Simulation summary

Calculations on potassium hexafluoroyttrate (K3YF6) (P21/c, monoclinic) with MS2 yield a computed least direct gap of 7.09 eV. With LAK, we obtain for LiSAF (LiSrAlF6) (P-31c, trigonal) a computed least direct gap of 8.04 eV. Measurements on LiSrAlF6 (P-31c) find an optical gap of 10.4 eV (optical absorption edge). Calculations on Ba3Ta2Se9 (P21/c, monoclinic) with PBE0 yield a computed least direct gap of 2.58 eV. As measured, it has a band gap of 1.6 eV (monoclinic Ba3TM2Se9 type, powder, 298 K, UV-vis diffuse reflectance). Calculations on lithium metasilicate (Li2SiO3) (Cmc21, orthorhombic) (geometry: r2SCAN) with B3LYP yield a computed least direct gap of 7.90 eV.